CsCl-type TaRu | SCAN | computed band gap: 0.0 eV
Co5Pd3Si2Ge2 (Pmm2), at 4.5 GPa | DFT (PBE) | distance from cobalt to the furthest atom in its first coordination sphere: 2.799 angstrom | ΔV/V_0: -2.321 %
Fe2CoPt (Pmm2), +1.6% biaxial strain in the (001) plane, other dimensions held | PBE+rVV10L | net magnetic moment μ: 2.0 μB/atom
BaPbSn2O6 (I4mm) | DFT (PBEsol) | average electron effective mass: 0.22 m_e
WMo3S8 (Pmm2), +1% biaxial strain in the (010) plane | GFN1-xTB (tight binding) (remark: doubtful: it relaxed to a cell whose proportions differ from the given one's by over 8%) | m_h* (harmonic average over directions): 0.900 m_e | energy relative to the unstrained structure: 2.150 meV atom⁻¹ | mean biaxial stress (tension positive): 1.935 GPa
β-Sn3N4, +1.5% uniaxial strain along [11-20], other dimensions held | MACE-MPA-0 (machine-learned potential) | energy relative to the unstrained structure: 2.077 meV atom⁻¹ | uniaxial normal stress (compression negative): 2.527 GPa
Ge2HfSiN4O2 (P1), +2% uniaxial strain along [010], other dimensions held | HSE06@PBE | computed band gap: 4.0 eV
TiWGe (P-62m) | DFT (PBE) | electronic DOS in a window of about ±0.2 eV centered on the Fermi energy: 0.880 states/eV per atom
Heusler Co2VSi, on the lattice of Co2FeSi | WC | electronic DOS in a window of about ±0.2 eV centered on the Fermi energy: 1.004 states/eV per atom | mean magnitude of the group velocity on the Fermi surface: 1.924 10⁵ m/s | near-E_F spin polarization: 25.96 % | largest local magnetic moment (spin contribution): 0.980 μB
MoSeTe (P-6m2) | PBE+D3(BJ) | heat of formation: -0.4 eV atom⁻¹
AgPO3 (Fd-3m) | SevenNet-0+D3(BJ) (machine-learned potential) | cell volume per atom: 10 Å³/atom [expt.: AgPO3 (P21/c): volume = 13.11 Å³/atom (diffraction)]
HfTiSi2 (Pmc2_1), +1.2% uniaxial strain along [100] | LDA (VWN) | electronic DOS in a window of about ±0.2 eV centered on the Fermi energy: 0.270 states/eV per atom
GeSi3 (Cm), -0.75% uniaxial strain along [100] | DFT (PBEsol) | m_h* (harmonic average over directions): 0.199 m_e | energy relative to the unstrained structure: 0.528 meV atom⁻¹ | uniaxial normal stress (compression negative): -1.099 GPa
Mg2SO4 (P2/c) | revPBE | m_h* (harmonic average over directions): 0.589 m_e
Al2PAs (P-4m2) | GFN1-xTB (tight binding) | K_0: 69 GPa
HgZn7Te8 (Pm) | r2SCAN+D4 (remark: doubtful: it includes the strain energy of another functional's geometry) | heat of formation: -0.5 eV atom⁻¹